{"compound": "CuOSc3", "space_group": "No. 63", "method": "r2SCAN meta-GGA", "shear modulus [GPa]": 54, "Young's modulus [GPa]": 140}
{"compound": "H6MnO6Sr2", "space_group": "No. 14", "method": "r2SCAN+U", "remark": "without LO-TO splitting", "highest zone-center phonon [cm-1]": 3724}
{"compound": "Hf4AlC2", "space_group": "Cmcm", "method": "r2SCAN meta-GGA", "bulk modulus [GPa]": 168}
{"compound": "Ce3Pt3Sb4", "space_group": "No. 220", "method": "HSE06 hybrid DFT", "calculated band gap [eV]": 0.80, "expt.": "band gap = 0.08 eV"}
{"compound": "Al5As3Se3", "space_group": "Cm", "system": "carriers: holes", "method": "a model fitted to full electron-phonon transport (PBEsol, on bands fitted to HSE06's, with spin-orbit coupling)", "remark": "not converged", "best power factor with holes, as a mean over directions, by a model fitted to full matrix elements [μW/(cm K²)]": 3.6}
{"compound": "Ba2Cu2S5Th", "space_group": "No. 12", "method": "r2SCAN meta-GGA", "volume [Å³/atom]": 24.0, "expt.": "volume = 23.49 Å³/atom (100 K, diffraction)"}
{"compound": "NbSe3Ta", "space_group": "No. 11", "method": "r2SCAN+rVV10", "volume [Å³/atom]": 20.2}
{"compound": "CaCu5-type Cu5La", "method": "r2SCAN meta-GGA", "phonon-limited resistivity at 300 K along the best direction in r2SCAN, with any correction for spin-orbit coupling [μΩ cm]": 14.48}